With r2SCAN, at 300 K with vibrations, we obtain for rhombohedral Zn<sub>3</sub>BeSi<sub>2</sub>O<sub>8</sub> (R3) a volume at 300 K with vibrations by r2SCAN of 11.48 Å³ per atom. Calculations on double perovskite Cs<sub>2</sub>AgInF<sub>6</sub> with r2SCAN, at 300 K with vibrations yield a volume at 300 K with vibrations by r2SCAN of 18.95 Å³ per atom. Calculations on 2H-CuAlO2 (P63/mmc) with r2SCAN, at 300 K with vibrations yield a volume at 300 K with vibrations by r2SCAN of 10.01 Å³ per atom. Measurements on CuAlO2 (P63/mmc) find a volume of 9.99 Å³/atom (diffraction). Calculations on tetragonal Hf<sub>2</sub>Rh<sub>5</sub>PtB (P4/mmm) with r2SCAN, at 300 K with vibrations yield a volume at 300 K with vibrations by r2SCAN of 14.47 Å³ per atom.